Computed values

1. strontium titanium niobium oxide Sr₂TiNbO₆ (#123), +2.4% uniaxial strain along [110]: PET-MAD-S 1.6 (machine-learned potential) volume 12.7 A^3/atom
2. ruthenium cobalt platinum silicide RuCoPtSi₆ (#44): GGA-PBE volume 14.5 A^3/atom
3. calcium copper phosphide CaCuP (#194): rev-vdW-DF2 volume 18.5 A^3/atom
4. 18R-zinc sulfide (#160), started as R3m (form 1): PET-OMAD-S (machine-learned potential) volume 19.2 A^3/atom; vs observed: ZnS (P63mc): volume 19.81 Å³/atom (diffraction)
5. GeSiSn (#8): GGA-PBE volume 26.3 A^3/atom
6. 2H-tungsten ditelluride: optB88-vdW volume 26.5 A^3/atom
7. HfNb3N4 (Cm): r²SCAN volume 10.9 A^3/atom
8. Sc₆Se₂Te₇ (#12): rev-vdW-DF2 volume 28.6 A^3/atom
9. intermetallic Co₃PtNi₃ (#160), +1% uniaxial strain along [0001]: GGA-PBEsol volume 11.4 A^3/atom
10. Ge₇Si (#156): r²SCAN volume 22.5 A^3/atom
11. Cl₁₂Cs₄GeZr (#166): GGA-PBEsol volume 30.3 A^3/atom
12. Cs3LuBr6 (Fm-3m), at 0.5 GPa: GGA-PBEsol volume 42.6 A^3/atom
13. TaNBr (Cmmm), at 6 GPa: GGA-PBE volume 16.7 A^3/atom
14. CsCl-type cobalt monosilicide: r²SCAN volume 10.5 A^3/atom
15. Ge₃Sn (#115): GGA-PBE volume 26.9 A^3/atom
16. GePd₄Si₃ (#26): SevenNet-0 (machine-learned potential) (remark: doubtful: it relaxed to a cell whose proportions differ from the given one's by over 8%) volume 15.3 A^3/atom
17. ScAlO3 (Pm-3m): MACE-MPA-0 (machine-learned potential) volume 9.6 A^3/atom; vs observed: ScAlO3 (Pnma): volume 9.30 Å³/atom (diffraction)
18. L21 AlAu₂Mn: r²SCAN volume 16.3 A^3/atom
19. cesium lithium manganese fluoride Cs₂LiMnF₆ (#225): GGA-PBEsol volume 15.3 A^3/atom
20. potassium lanthanum zirconium oxide KLaZr₂O₆ (#25), at 6 GPa: GGA-PBEsol volume 13.4 A^3/atom
21. Ge2SSe (Pmc21): rVV10 volume 23.9 A^3/atom
22. BrClK₂ (#166), +3% uniaxial strain along [11-20]: GGA-PBE volume 35.0 A^3/atom
23. LaNO₄ (#141): SevenNet-l3i5 (machine-learned potential) volume 12.6 A^3/atom
24. Zn2InAl3O8 (Cm), -1.5% biaxial strain in the (100) plane: GGA-PBE volume 10.6 A^3/atom